Simulation summary

Formula  Symmetry  Case  experiment  Method  Remark  Result
InAl₄P₅  I-4  (100) slab, 8.8 Å film  -  DFT-HSE06  -  mean distance to the nearest neighbour 2.303 Å; distance between the film's outermost nuclei 8.667 Å; shortest distance between two atoms 2.206 Å
SrCl₄  P-1  (100) slab, 15.3 Å film  -  DFT-r2SCAN  -  mean distance to the nearest neighbour 2.502 Å; distance between the film's outermost nuclei 14.16 Å; shortest distance between two atoms 2.075 Å
FrTlCl₃  -  film with its surfaces parallel to the (110) planes, about 8 Å thick  -  mBEEF  -  electron affinity 4.66 eV
CdZn₃S₂Te₂  P3m1  (11-20) slab, 6.2 Å film  -  DFT-HSE06  -  ionization potential 6.07 eV
L12 NbRh₃  -  Ca_Nb, 25% Ca  -  AM05  -  density of states within about 0.4 eV of the Fermi level 0.857 states/eV per atom
LaPtPdGa₂  P4/nmm  (100) slab, 4.3 Å film  -  DFT-PBEsol  -  work function 3.23 eV
monoclinic GaTe  C2/m  -  band gap 1.64 eV (single crystal, 295 K, optical absorption)  r²SCAN+D3(BJ)-ATM  -  calculated widest gap near the Fermi level 1.365 eV; calculated gap between filled and empty levels 1.365 eV
Zr₂AlN  R-3m  (11-20) slab, 6.4 Å film  -  optB88-vdW  doubtful: it includes the strain energy of another functional's geometry  surface energy 2.05 J/m²
Y7Ni2Se2  Imm2  -  -  DFT-PBEsol  -  volume 23.6 Å³ per atom
YbNi₄As₂  P4₂/mnm  -  -  r²SCAN+rVV10  doubtful: it includes the strain energy of another functional's geometry  energy of formation -0.62 eV per atom
CeTi₂O₆  P-31m  (10-11) slab, 13.0 Å film  -  DFT-HSE06  -  ionization potential 8.06 eV
Pd₆AgSb  P4/mmm  Cd_Ag, 1 in 4  -  DFT-HSE06  -  density of states within about 0.4 eV of the Fermi level 0.492 states/eV per atom
BaSrCa₄P₄  C2/m  -  -  DFT-PBEsol  doubtful: it relaxed to a cell whose proportions differ from the given one's by over 8%  longitudinal speed of sound in a polycrystal 5.030 km/s; transverse speed of sound in a polycrystal 2.823 km/s; elastic Debye temperature 304.9 K
SrMg₂Zn₂  I4/mmm  -  -  r²SCAN+rVV10  -  energy of formation -0.17 eV per atom
Ga7P3As4  Imm2  neutral As vacancy (site 4 of 4), 28-atom cell, from the pure elements  -  DFT (LDA)  doubtful: it includes the strain energy of another functional's geometry  defect formation energy 3.12 eV
Ag₆Zn₆Sn  C2/m  Bᵢ⁰, 26-atom cell  -  DFT-HSE06  -  density of states within about 0.4 eV of the Fermi level 0.212 states/eV per atom
Mn₂Au₃Al  P4mm  -  -  DFT-r2SCAN  -  lattice constant a 3.436 Å; lattice constant c 8.400 Å; density 12.19 g/cm³; mean distance to the nearest neighbour 2.707 Å; shortest distance between two atoms 2.684 Å
B82-Zr2Al  P63/mmc  -  -  DFT-HSE06  -  energy of formation -0.40 eV per atom
hexagonal close-packed Mg  -  V_Mg⁰, 36-atom cell, from the pure elements  Mg (hcp, P63/mmc): vacancy formation energy 0.89 eV  DFT-r2SCAN  doubtful  defect formation energy 0.98 eV
Sr₂Pb₄I₁₁Br  Pm  -  -  DFT-HSE06  -  calculated band gap 3.01 eV
Cd3SnTe4  Pm-3m  -  -  DFT-r2SCAN  -  density 6.927 g/cm³; mean distance to the nearest neighbour 3.071 Å; lattice constant a 6.141 Å; mean distance from Sn to its 6 nearest neighbours 3.071 Å; mean distance from Cd to its 6 nearest neighbours 3.071 Å
GdSF  P4/nmm  Fᵢ⁰, 24-atom cell, from the pure elements  -  DFT-r2SCAN  doubtful: the cell isn't fully relaxed  defect formation energy -0.18 eV
Rh₅Sn  C2/m  (010) slab, 3.9 Å film  -  vdW-DF-cx  -  calculated band gap 0.00 eV
CuAuInAlTe₄  I-4  -  -  Hartree-Fock  -  energy of mixing from Cu2InAlTe4 and Au2InAlTe4 in the I-42m structure -1.967 meV/atom